Computed values

[PBE0] NiTa2O6 (P42/mnm): calculated band gap = 5.22 eV
[B3LYP] NaBH4 (P4_2/nmc) (remark: in the model cell's axes, which needn't be the real crystal's): elastic constant C11 = 34.1 GPa, elastic constant C12 = 5.3 GPa, elastic constant C13 = 12.5 GPa, elastic constant C33 = 37.5 GPa, elastic constant C44 = 8.7 GPa, elastic constant C66 = 4.1 GPa
[rev-vdW-DF2] hcp Ho (P6_3/mmc): volume = 30.1 Å³ per atom [experiment: volume 31.12 Å³/atom (diffraction)]
[PBE+D3] Au2Tm (I4/mmm): volume = 19.7 Å³ per atom [experiment: volume 19.69 Å³/atom (diffraction)]
[PBE0] rhodochrosite (MnCO3) (R-3c): calculated least direct gap = 6.44 eV
[LAK] Al5Co2 (P6_3/mmc): lattice constant a = 7.651 Å, lattice constant c = 7.570 Å [experiment: a = 7.656, c = 7.593 Å]
[r2SCAN, with PBEsol+U's ε∞] green phase CuHo2BaO5: static permittivity = 18.1 [experiment: static permittivity 15.3 (ceramic, microwave frequency)]
[r2SCAN0] CsGeB3O7 (Pna21), on the r2SCAN structure: calculated band gap = 7.85 eV [experiment: band gap 5.76 eV]
[DD-RSH-CAM with spin-orbit coupling] BaPdI4O12 (P1), on the r2SCAN structure: calculated band gap = 5.78 eV [experiment: band gap 1.97 eV (UV-vis diffuse reflectance)]
[PBE0] antifluorite Li2Te (Fm-3m): volume = 22.8 Å³ per atom [experiment: volume 22.93 Å³/atom (diffraction)]
[r2SCAN0] CrSmO3 (Pnma) (remark: 4f levels left out): calculated least direct gap = 6.06 eV
[RPBE] YB6 (Pm-3m): longitudinal speed of sound = 8.54 km/s, transverse speed of sound = 4.52 km/s, Debye temperature = 626 K [experiment: Debye temperature 922 K]
[HSE06+D3] stannite ZnCu2GeSe4: calculated band gap = 1.02 eV [experiment: ZnCu2GeSe4 (phase not stated): band gap 1.6 eV (direct)]
[PBE] Bi2Mo3O12 (P21/c) (remark: it relaxed far from the starting structure; of the electrons alone, at long wavelengths): refractive index = 2.25, birefringence = 0.119
[BEEF-vdW, with its ensemble's spread] rutile TiO2 (P42/mnm): energy of formation = -3.02 eV per atom [experiment: formation enthalpy -943.9 kJ/mol (298 K, CODATA review of thermochemical data)]
[PBEsol] Ca(OH)2 (P-3m1): highest phonon at Γ with LO-TO splitting = 3676 cm⁻¹
[r2SCAN+rVV10] Lu5Sn3 (P63/mcm): lattice constant a = 8.683 Å, lattice constant c = 6.316 Å
[r2SCAN+rVV10] sylvanite AuAgTe4: bulk modulus = 36 GPa [experiment: bulk modulus 41.1 GPa (low-pressure monoclinic P2/c, single crystal, 300 K, high-pressure XRD)]
[r2SCAN+D4] PbO-type FeTe: energy of formation = -0.14 eV per atom
[AM05] LiInS2 (Pna21): calculated least direct gap = 2.32 eV [experiment: band gap 3.59 eV (298 K)]
[optB86b-vdW] α-CsCl (Pm-3m): isotropic shear modulus = 12.1 GPa, isotropic Young's modulus = 30.1 GPa, isotropic Poisson's ratio = 0.245, elastic constant C11 = 38.9 GPa, elastic constant C12 = 10.1 GPa, elastic constant C13 = 10.1 GPa [experiment: shear modulus 10.14 GPa (CsCl type, 286 K, Hill average from single-crystal constants, ultrasonic pulse), Young's modulus 25 GPa, Poisson's ratio 0.27 (cubic, 293 K, polycrystal average from single-crystal data), C11 36.4 GPa (cesium chloride), C12 8.82 GPa (CsCl type, single crystal, 298 K)]
[PET-OMAD, harmonic, on a structure that the potential relaxed and DFT didn't] w-AlN (remark: without LO-TO splitting): top optical phonon = 712 cm⁻¹ [experiment: AlN (F-43m): highest zone-centre phonon 646 cm⁻¹ (film, infrared spectroscopic ellipsometry)]
[rev-vdW-DF2] LiCsSO4 (Pnma): energy of formation = -2.00 eV per atom
[PBE] phenacite-type Ge3N4: energy of formation = 0.00 eV per atom [experiment: Ge3N4 (phase not stated): formation enthalpy -68.2 kJ/mol, or -0.101 eV/atom (298 K)]
[MACE-MPA-0 (a learned potential that was trained on PBE), at its own relaxed structure and not DFT's] NdPt2 (Fd-3m): energy of formation = -1.06 eV per atom [experiment: formation enthalpy -293.8 kJ/mol (powder, direct synthesis calorimetry)]
[vdW-DF-cx] 2-MnP4 (P-1): lattice constant a = 5.085 Å, lattice constant b = 5.795 Å, lattice constant c = 5.831 Å, cell angle α = 107.34 degrees, cell angle β = 115.94 degrees, cell angle γ = 93.96 degrees [experiment: a = 5.861, b = 5.104, c = 5.836 Å (diffraction, on the paper's own axes)]
[HSEsol] HgCs2Se2 (Pbam): calculated least direct gap = 2.84 eV [experiment: optical gap 3.0 eV (at an unstated temperature, by diffuse reflectance, on a powder)]
[r2SCAN+D3] zincochromite (Cr2ZnO4): bulk modulus = 204 GPa [experiment: bulk modulus 183.1 GPa (spinel)]
[LAK] δ-TaN: volume = 10.8 Å³ per atom [experiment: TaN (P6/mmm): volume 11.28 Å³/atom (diffraction)]
[rVV10] RbPSe6 (Pca2_1): lattice constant a = 12.033 Å, lattice constant b = 6.825 Å, lattice constant c = 11.425 Å [experiment: a = 11.776, b = 6.858, c = 11.46 Å (293 K, diffraction, on the paper's own axes)]
[LAK] Cr23C6 (Fm-3m): spin moment of Cr = 3.05 μB
[revPBE+D3] zincblende MgS: calculated least direct gap = 3.79 eV